Task: estimate the LDA result for Pb$_2$TiTaO$_6$ [P4/mmm] (-1% strain applied along the [100] axis) (remark: doubtful).
Answer: maximum local spin moment 0.001 μB

Task: estimate the PBE+U result for CdFeTi$_2$O$_6$ [Pmc2$_1$].
Answer: maximum local spin moment 3.750 μB

Task: estimate the PBE result for LiFeHf$_2$O$_6$ [R3].
Answer: maximum local spin moment 3.785 μB

Task: estimate the HSEsol result for SrRu$_2$GeO$_6$ [P4/mmm] (under 2 GPa) (remark: doubtful).
Answer: maximum local spin moment 1.072 μB

Task: estimate the PBEsol result for KCr$_3$O$_8$ [C2/m] (+1% strain applied along the [001] axis).
Answer: maximum local spin moment 2.398 μB, E$_{strain}$ 0.078 meV/atom and longitudinal stress in uniaxial tension (+) or compression (−) 0.371 GPa

Q: What does PBEsol give for layered Li2MnO3 [C2/m] (+0.75% uniaxial strain along [100]) (remark: not the ground state)?
A: The maximum local spin moment is 2.415 μB, the E$_{strain}$ is 0.382 meV/atom and the longitudinal stress in uniaxial tension (+) or compression (−) is 2.005 GPa.
When Li2MnO3 (C2/m) is measured, the ordered moment is 2.29 μB (for Mn, roughly, at 10 K, by neutron diffraction, on a single crystal).

Q: What does TASK give for spinel CdCr2O4 [Fd-3m] (spins ferromagnetic)?
A: The maximum local spin moment is 2.936 μB.

Q: What does r²SCAN give for NiSnO$_3$ [R$\bar{3}$]?
A: The maximum local spin moment is 1.690 μB.

Q: What does HSE06 give for an isolated sheet of VOBr (in-plane ε$_{xx}$ = ε$_{yy}$ = +2%)?
A: The maximum local spin moment is 1.543 μB.

Task: estimate the PBE+U result for SrCa$_2$V$_2$O$_8$ [R$\bar{3}$m].
Answer: maximum local spin moment 0.000 μB

Q: What does r²SCAN give for Y$_2$SbVO$_7$ [Imma]?
A: The maximum local spin moment is 1.820 μB.

Q: What does PBE give for Ni2Zn3Si [Fd-3m]?
A: The maximum local spin moment is 0.000 μB.

Q: What does PBE give for Fe2SSe [P21/m] (-2% uniaxial strain along [100])?
A: The maximum local spin moment is 2.644 μB, the E$_{strain}$ is 1.434 meV/atom and the longitudinal stress in uniaxial tension (+) or compression (−) is -1.514 GPa.

Task: estimate the PBEsol result for VWO$_5$ [I4mm] (remark: doubtful).
Answer: maximum local spin moment 0.000 μB

Task: estimate the PBE result for HfTi$_2$NbO$_8$ [Cmmm].
Answer: maximum local spin moment 0.069 μB

Q: What does PBEsol give for LiVF$_3$ [R$\bar{3}$]?
A: The maximum local spin moment is 2.288 μB.

Task: estimate the LAK result for Li$_2$TaOsO$_6$ [R3].
Answer: maximum local spin moment 2.276 μB

Task: estimate the HSE06 result for rutile MnO$_2$.
Answer: maximum local spin moment 2.519 μB
Measurements on it find an ordered moment of 2.34 μB (for Mn).

Q: What does r²SCAN give for CuMnO$_2$ [C2/m] ([001]–[010] shear strain: +5.4%) (remark: not the ground state)?
A: The maximum local spin moment is 3.309 μB.
In the lab, CuMnO2 (C2/m) shows an ordered moment of 3.03 μB (for Mn, roughly, at 4 K, by neutron diffraction, on a powder).

Task: estimate the PBE+U result for O3-NaCrO2 [R-3m] (remark: not the ground state).
Answer: maximum local spin moment 2.682 μB

Task: estimate the HSE06 result for ScBi$_2$FeO$_6$ [R3] (remark: not the ground state).
Answer: maximum local spin moment 3.983 μB

Q: What does r²SCAN give for CsMnCrF$_6$ [Imma]?
A: The maximum local spin moment is 4.600 μB.

Task: estimate the HSE06 result for VSn$_2$S$_6$ [P$\bar{3}$m1] (+1.5% strain applied along the [0001] axis).
Answer: maximum local spin moment 1.194 μB

Q: What does PBEsol give for La$_2$NiO$_4$ [Fmmm] ((110) plane strained biaxially by +2.4%)?
A: The maximum local spin moment is 1.137 μB, the E$_{strain}$ is 10.02 meV/atom and the ⟨σ$_∥$⟩ (tension positive) is 5.190 GPa.
In experiments on unstrained La2NiO4 (P42/ncm), the ordered moment is 1.7 μB (for Ni, roughly).

Q: What does r²SCAN give for rhombohedral BiFeO$_3$ (under 20 GPa)?
A: The maximum local spin moment is 3.889 μB.
Measurements on BiFeO3 (R3c) find an ordered moment of 3.9 μB (for Fe, give or take 0.2, including the spin that spreads onto neighbouring oxygen, at 5 K, by inelastic neutron scattering, on a single crystal).

Q: What does HSE06 give for alpha-quartz-type FePO4 [P3121] (remark: not the ground state)?
A: The maximum local spin moment is 4.207 μB.
In experiments on FePO4 (Pnma), the ordered moment is 4.15 μB (for Fe, at 2 K, by neutron diffraction, on a powder).

Task: estimate the HSE06 result for MoTiTe4 [P4/mmm].
Answer: maximum local spin moment 1.892 μB

Q: What does PBE give for CrMnV2O8 [C2/m] (+1% biaxial strain in the (001) plane, other dimensions held)?
A: The maximum local spin moment is 3.655 μB, the E$_{strain}$ is 1.841 meV/atom and the ⟨σ$_∥$⟩ (tension positive) is 2.430 GPa.

Task: estimate the PBE result for ilmenite-type MnNiO$_3$ [R$\bar{3}$].
Answer: maximum local spin moment 2.360 μB
In the lab, MnNiO3 (R-3) shows an ordered moment of 2.2 μB (for Mn, neutron diffraction).

Q: What does rev-vdW-DF2+U give for CsNiCl3 [P63/mmc]?
A: The maximum local spin moment is 1.690 μB.
As measured, it has an ordered moment of 1.04 μB (for Ni, neutron scattering).

Task: estimate the r²SCAN result for RbFeO2 [Pna21].
Answer: maximum local spin moment 3.820 μB
In the lab, RbFeO2 (Pbca) shows an ordered moment of 3.925 μB (for Fe, neutron powder diffraction).

Task: estimate the r²SCAN result for MnTiO3 [R3c].
Answer: maximum local spin moment 4.366 μB
Experiment gives MnTiO3 (R3c) an ordered moment of 3.9 μB (for Mn, 2 K, neutron diffraction).